Calculated properties

tetragonal BiNaTe2 in P4/mmm; PBEsol; formation energy per atom -0.40 eV per atom
zinc-blende AlP in F-43m; PBE; volume 20.9 A^3/atom
VPt2Se6 in P-3m1, on the lattice of VSn2Se6; PBEsol; DOS within ~0.2 eV of E_F 0.353 states/eV per atom; degree of spin polarisation around E_F 78.93 %; largest local spin magnetic moment μ_spin 1.436 Bohr magnetons
cubic BiAgLi2 in F-43m, ε_[001] = +1.5%, uniaxial; r2SCAN; DOS within ~0.2 eV of E_F 0.021 states/eV per atom; E_strain 0.127 meV atom⁻¹; uniaxial stress σ (positive in tension) 0.175 GPa
rhombohedral VErC2 in R-3m; SevenNet-0 (machine-learned potential); volume 11.8 A^3/atom
Ga6N5P in P3m1; PBEsol; formation energy per atom -0.44 eV per atom
orthorhombic Al3Mo4Sc2C3 in Cmcm, (001) biaxial strain, ε = -1.6%; LDA; DOS within ~0.4 eV of E_F 0.546 states/eV per atom
rhombohedral Al2Zr5C3 in R-3m; optB88-vdW; DOS within ~0.2 eV of E_F 0.309 states/eV per atom
Mg3S2Se in P-3m1, -1% biaxial strain in the (11-20) plane; PBE+D3; calculated E_g (direct) 3.146 eV
MnSnCl6 in R3, +3% biaxial strain in the (0001) plane, other dimensions held; rev-vdW-DF2 (remark: doubtful); directional harmonic mean hole mass ⟨1/m_h*⟩⁻¹ 5.186 m_0
orthorhombic PbHfCSn in Pmm2; PBE+D3(BJ); ρ 9.252 g/cm^3; average nearest-neighbor distance 2.366 Å; unit-cell parameter a 3.454 Å; cell length b 3.625 Å; lattice parameter c 7.402 Å; avg. NN distance at the Hf site (2 neighbors) 2.125 Å
Bi2SbS3 in P-3m1, at 1.5 GPa; LDA; relative volume change -2.231 %
Pt2GeSi in P21/m, +3% biaxial strain in the (010) plane, other dimensions held; MS2; DOS within ~0.2 eV of E_F 0.275 states/eV per atom
trigonal SnSi5C6 in P3m1, (10-10) biaxial strain, ε = -3.6%; MACE-MPA-0 (machine-learned potential); volume 10.8 A^3/atom
monoclinic La2GeSiO7 in Cm; SevenNet-l3i5 (machine-learned potential) (remark: without LO-TO splitting); highest phonon wavenumber at q = 0 (without LO–TO splitting) 932 cm-1
orthorhombic Co3Ir in Cmmm; TPSS (remark: doubtful: it includes the strain energy of another functional's geometry); formation energy per atom 0.06 eV per atom
orthorhombic ScB7N8 in Imm2; SevenNet-0 (machine-learned potential) (remark: doubtful: it includes the strain energy of another functional's geometry); formation energy per atom -0.80 eV per atom
monoclinic HfPb2GeN4 in Cm, ε_[100] = +2%, uniaxial; HSE06@PBE; calculated E_g (direct) 3.116 eV
monoclinic Zn2Mg5O7 in C2/m; HSE06@PBE; calculated E_g (direct) 5.405 eV
InGaO3 in R32, -1.5% biaxial strain in the (11-20) plane; PBE; volume 11.4 A^3/atom; vs experimental value: unstrained InGaO3 (P63/mmc): volume 11.42 Å³/atom (diffraction)
monoclinic SnCdI4 in C2/m; rev-vdW-DF2; ρ 5.316 g/cm^3; average nearest-neighbor distance 3.058 Å; unit-cell parameter a 14.09 Å; cell length b 4.353 Å; lattice parameter c 7.651 Å; conventional unit cell angle β 100.5 deg
tetragonal YScN2 in P4/mmm; WC; formation energy per atom -2.14 eV per atom
hexagonal BiTeF in P63mc; HSE06; calculated E_g (direct) 1.764 eV
orthorhombic Sn2AuSb2 in C222, ε_[100] = -1.5%, uniaxial; r2SCAN; DOS within ~0.2 eV of E_F 0.434 states/eV per atom